crystal  symmetry  case  functional  remark  result  lab value
ytterbium telluride  Fm-3m  -  MS2  -  lattice parameter a 6.180 angstrom  a = 6.353 Å (NaCl type)
Zn2MoO4(SeO3)  P21  -  r2SCAN+rVV10  -  lattice parameter a 5.142 angstrom; length of lattice vector b 8.162 angstrom; c-axis lattice parameter 7.146 angstrom; lattice angle β 98.09 °  -
chromia  R-3c  -  PET-OMATPES (a learned potential that was trained on r2SCAN), at its own relaxed structure and not DFT's  -  V/N 9.8 A^3/atom  volume 9.64 Å³/atom (diffraction)
Ca2Ge  Pnma  -  PBE0  -  calculated E_g^dir 1.34 eV  -
AuSi3Sr  I4mm  -  revPBE  -  V/N 20.1 A^3/atom  -
praseodymium aluminate  R-3c  -  revTPSS  -  elastic stiffness coefficient c33 412 GPa; elastic stiffness coefficient c44 125 GPa; elastic stiffness coefficient c66 112 GPa  -
strontium peroxide  I4/mmm  -  r2SCAN  -  V/N 13.9 A^3/atom  volume 13.76 Å³/atom (diffraction)
Bi3CsSe5  Pnma  -  AM05  -  lattice parameter a 23.003 angstrom; length of lattice vector b 4.169 angstrom; c-axis lattice parameter 12.408 angstrom  a = 22.74, b = 4.171, c = 12.472 Å (293 K, diffraction, on the paper's own axes)
PdTe2  P-3m1  -  r2SCAN+rVV10, corrected for spin-orbit coupling  -  formation energy per atom -0.34 eV atom⁻¹  formation enthalpy -75.75 kJ/mol (298.15 K, solution calorimetry)
B2 AlSc  -  -  B3LYP  -  lattice parameter a 3.382 angstrom  a = 3.45 Å (CsCl type, 298 K)
chromium arsenide  Pnma  -  vdW-DF2  -  Cr spin moment 2.61 Bohr magnetons; As spin moment 0.00 Bohr magnetons  ordered moment 1.7 μB (MnP type, for Cr, double helical order)
titanium nitride  -  -  vdW-DF-cx  the same as its TO mode, since it is a metal in this method  zone-center LO phonon frequency 537 cm-1  -
tetragonal gadolinium dicarbide  -  -  r2SCAN+D3  -  lattice parameter a 3.703 angstrom; c-axis lattice parameter 6.249 angstrom  a = 3.718, c = 6.275 Å (diffraction)
molybdenum tribromide  Pmmn  -  r2SCAN0  -  formation energy per atom -1.00 eV atom⁻¹  MoBr3 (phase not stated): formation enthalpy -283.7 kJ/mol (298.15 K, equilibrium measurements)
tetragonal barium molybdate  -  -  r2SCAN+rVV10  -  polycrystalline shear modulus G 26.5 GPa; isotropic modulus of elasticity E 70.3 GPa; orientation-averaged Poisson's ratio 0.327; elastic stiffness coefficient c11 103 GPa; elastic stiffness coefficient c12 62.2 GPa; elastic stiffness coefficient c13 48.6 GPa  -
Eu3In2P4  Pnnm  -  HSEsol  -  calculated E_g^dir 0.29 eV  band gap 0.45 eV (orthorhombic, 298 K)
rock-salt chromium nitride  -  -  OFR2  -  V/N 8.7 A^3/atom  volume 8.92 Å³/atom (diffraction)
CsHgSe3Y  Cmcm  -  LAK  -  formation energy per atom -1.32 eV atom⁻¹  -
gadolinium vanadate  I41/amd  -  vdW-DF3-opt2  in its own antiferromagnetic order  net spin moment 0.00 Bohr magnetons per atom  -
CsCl-type cesium bromide  Pm-3m  geometry optimized at the r²SCAN+rVV10 level  G0W0@r2SCAN  -  calculated E_g^dir 7.42 eV  band gap 7.3 eV
layered LiCoO2  R-3m  -  RPBE  without LO-TO splitting  highest optical phonon frequency at Γ 556 cm-1  highest zone-centre phonon 595 cm⁻¹ (rhombohedral layered, Raman spectroscopy)
rhodium  -  -  optB88-vdW  -  V/N 14.1 A^3/atom  volume 13.75 Å³/atom (diffraction)
wolframite-type nickel tungstate  -  -  revPBE+D3  D3 may have made this false  lattice parameter a 4.579 angstrom; length of lattice vector b 5.693 angstrom; c-axis lattice parameter 4.931 angstrom; lattice angle β 89.83 °  a = 4.599, c = 4.907 Å (monoclinic wolframite, diffraction, on the paper's own axes)
cristobalite-type BPO4  I-4  on the r2SCAN structure  HISS  -  calculated E_g^dir 10.94 eV  -
YbFe2O4  R-3m  -  BLYP  -  Yb spin moment 0.47 Bohr magnetons; Fe spin moment 3.34 Bohr magnetons; O spin moment 0.17 Bohr magnetons  -
orthorhombic CsPbBr3  Pnma  -  BEEF-vdW  -  formation energy per atom -1.39 eV atom⁻¹  -
tetragonal FeTe  P4/nmm  -  RPBE  -  V/N 33.5 A^3/atom  FeTe (P63/mmc): volume 17.67 Å³/atom (diffraction)
Ni3Si  Pm-3m  -  r2SCAN+D4  -  incompressibility 248 GPa  -
Ni2SiO4  Fd-3m  -  r2SCAN+rVV10  in its own antiferromagnetic order  net spin moment 0.00 Bohr magnetons per atom  -
beryl (Be3Al2Si6O18)  -  -  LAK  -  formation energy per atom -3.06 eV atom⁻¹  formation enthalpy -9007 kJ/mol (beryl, 298 K)
europium monoxide  Fm-3m  -  HSE06  -  incompressibility 93 GPa  bulk modulus 92 GPa (single crystal, 78 K, adiabatic)
ordered Ba0.5Sr0.5TiO3  Fm-3m  -  optB86b-vdW  -  lattice parameter a 7.907 angstrom  -